| Crystal | Space group | System | Functional | Remark | Result | experimental value |
|---|---|---|---|---|---|---|
| HfTi₂S₂Se₄ | P3m1 | - | r²SCAN+D3(BJ) | - | atomic volume 22.0 Å^3/atom | - |
| triclinic CuWO₄ | P1̄ | +2.4% (001) biaxial strain | PET-OMat-S (machine-learned potential) | - | ΔE vs. the undeformed cell 7.819 meV/atom; mean biaxial stress (tension positive) 4.229 GPa | - |
| PdAg₂Se | Cmcm | - | r2SCAN meta-GGA | - | computed band gap 0.00 eV | - |
| UPd5Al2 | I4/mmm | +2.25% biaxial strain in the (110) plane | DFT (PBEsol) | doubtful: the result may have an error that comes from the set-up or the analysis | largest atomic spin magnetic moment 1.923 μB | - |
| In₃GaAs₄ | Amm2 | - | r2SCAN meta-GGA | - | computed smallest direct gap 0.243 eV | In3GaAs4 (alloy, F-43m): band gap 0.57 eV (13 K, photoluminescence) |
| Cu₄Co₈Sn₃Si | R3̄m | - | SevenNet-l3i5 (machine-learned potential) | without LO-TO splitting | maximum zone-center phonon frequency (no LO-TO splitting) 358 1/cm | - |
| PbSnO₃ | R3c | - | WC | - | computed band gap 1.48 eV | PbSnO3 (Fd-3m): band gap 2.8 eV (powder, UV-vis diffuse reflectance) |
| TaNbWMo | F4̄3m | under uniaxial strain of +2.25% in the [001] direction | SevenNet-l3i5 (machine-learned potential) | - | atomic volume 17.1 Å^3/atom | - |